Calculated properties

1. Y8N7 [Fm-3m], compare: mixture: LDA DFT-LDA atomic volume 15.02 Å³/atom, LDA formation energy -1.916 eV atom⁻¹
2. CoSn-type PtTl, compare: structure: LDA DFT-LDA atomic volume 20.87 Å³/atom, LDA formation energy -0.125 eV atom⁻¹
3. CaNi4Ga2 [P42/mnm], compare: mixture: LDA DFT-LDA atomic volume 13.32 Å³/atom, LDA formation energy -0.412 eV atom⁻¹
4. hexagonal ThRu3Si2 [P6/mmm, no. 191], compare: mixture: LDA DFT-LDA atomic volume 15.79 Å³/atom, LDA formation energy -0.743 eV atom⁻¹
5. tetragonal BaNiSn3 [I4mm, no. 107], compare: mixture: LDA DFT-LDA atomic volume 24.03 Å³/atom, LDA formation energy -0.558 eV atom⁻¹
6. tetragonal SmPt2B2C [I4/mmm, no. 139], compare: mixture: LDA (remark: 4f levels left out) DFT-LDA atomic volume 12.57 Å³/atom, LDA formation energy -0.659 eV atom⁻¹
7. hexagonal Er5Pt3 [P63/mcm, no. 193], compare: mixture: LDA (remark: 4f levels left out) DFT-LDA atomic volume 21.34 Å³/atom, LDA formation energy -1.053 eV atom⁻¹
8. monoclinic Ba(OH)2 [C2, no. 5], compare: structure: LDA DFT-LDA atomic volume 12.34 Å³/atom, LDA formation energy -2.061 eV atom⁻¹ [experiment: Ba(OH)2 (phase not stated): formation enthalpy -944.7 kJ/mol (298 K); Ba(OH)2 (P21/c): volume 12.40 Å³/atom (150 K, diffraction)]
9. tetragonal TaSiSb [P4/nmm, no. 129], compare: mixture: LDA DFT-LDA atomic volume 17.54 Å³/atom, LDA formation energy -0.389 eV atom⁻¹
10. cubic Zr2RePd [Fm-3m, no. 225], compare: structure: LDA DFT-LDA atomic volume 17.26 Å³/atom, LDA formation energy -0.478 eV atom⁻¹
11. rhombohedral LiTh4Sb2Te3 [R-3m, no. 166], compare: mixture: LDA DFT-LDA atomic volume 29.44 Å³/atom, LDA formation energy -1.020 eV atom⁻¹
12. cubic YPd2Sb [Fm-3m, no. 225], compare: mixture: LDA DFT-LDA atomic volume 18.39 Å³/atom, LDA formation energy -0.885 eV atom⁻¹